First-principles data

DFT-r2SCAN run on KRuV₂O₈ [C2/m] finished: electron effective mass along [100] = 1.1 m₀, electron effective mass along the b axis = 1.9 m₀
DFT-r2SCAN run on MgAuZn2 [Cmcm] finished: electric field gradient V_zz at Au = -6.77 ×10²¹ V/m², EFG asymmetry parameter η at the Au site = 0.69
BEEF-vdW run on B2 TiCo [Pm-3m] finished: volume = 13 A^3/atom
DFT-r2SCAN run on NbVSb₄ [Cm] (remark: The state that began with all its spins parallel has lost its moments, and lies 1.0 meV per spin above this order in r2SCAN, which is far less than parallel spins do in the model. So its spins don't follow the model, and none of these values can be relied on) finished: mean spins by Hirshfeld partitioning (V) = 0.66 μB
r2SCAN+rVV10 with HSE06 band edges run on NbAs(001) (I4₁md)/ZnSe(100) (F-43m) stack (remark: this method failed a lab check: a barrier's change between two metals on one substrate) finished: electron barrier height = 1.78 eV, hole barrier height = 0.56 eV
r2SCAN+rVV10 run on ZrSi₂(010) (Cmcm)/Sb(0001) (R-3m) interface (remark: the work of separation and contact potential missed their lab checks) finished: work per unit area to separate the interface into two free surfaces = 1.37 J m⁻², contact potential difference (CPD) = 0.12 eV
r2SCAN+rVV10 run on P-62m TaN(10-10) on C2/c Ba2ZnO3(010) finished: shortest interatomic distance across the interface = 2.02 Å, interface dipole potential step ΔV = 4.67 eV
DFT-r2SCAN run on VRuRhIr [Pmmm] finished: modulus of the ruthenium nuclear quadrupole coupling e²Qq/h = 13.9 MHz, electric field gradient V_zz at Ir = -3.32 ×10²¹ V/m², EFG asymmetry parameter η at the Ir site = 0.13
HSE06+D3 run on rhombohedral CuFeO₂ (remark: in its own antiferromagnetic order) finished: net spin moment = 0.0 Bohr magnetons per atom [measured: saturation moment per atom 1.25 μB (delafossite, rhombohedral, powder, in a saturating field, 8 K, pulsed-field magnetization)]
r2SCAN with HSE06 band edges run on Zr₃O₃N₂ [Cmcm], O-on-N antisite defect, in the growth environment that most promotes this defect (remark: further charges may be stable) finished: ΔH_f (E_F = E_VBM + E_g/2) = -0.45 eV
DFT-r2SCAN run on Zr₅Co₂Au₂ [Cmce] finished: electric field gradient V_zz at Au = -22.1 ×10²¹ V/m², EFG asymmetry parameter η at the Au site = 0.29
DFT-r2SCAN run on Y₄Ir₂Au [R-3m] finished: electric field gradient V_zz at Ir = 0.64 ×10²¹ V/m², EFG asymmetry parameter η at the Ir site = 0.00, modulus of the iridium nuclear quadrupole coupling e²Qq/h = 12.6 MHz, highest-frequency Ir NQR line = 6.31 MHz, electric field gradient V_zz at Au = -0.48 ×10²¹ V/m², EFG asymmetry parameter η at the Au site = 0.00
r2SCAN+rVV10 run on Cu₆Sn₅(110) (C2/c)/YB₂(10-11) (P6/mmm) interface (remark: the work of separation and contact potential missed their lab checks) finished: work per unit area to separate the interface into two free surfaces = 2.14 J m⁻², contact potential difference (CPD) = 1.13 eV
DFT-r2SCAN run on Hf₄VN₄ [I4/m] finished: elastic modulus c12 = 105 GPa
DFT-r2SCAN run on Li2CN2 [I4/mmm], at 600 K finished: Λ_median of heat-carrying phonons = 14 nm, median phonon scattering time for heat-carrying modes = 2.9 ps
r2SCAN+rVV10 run on Rb2ErPuTe4 [P2/m] (remark: 4f levels left out) finished: calculated E_g^SOC = 0.76 eV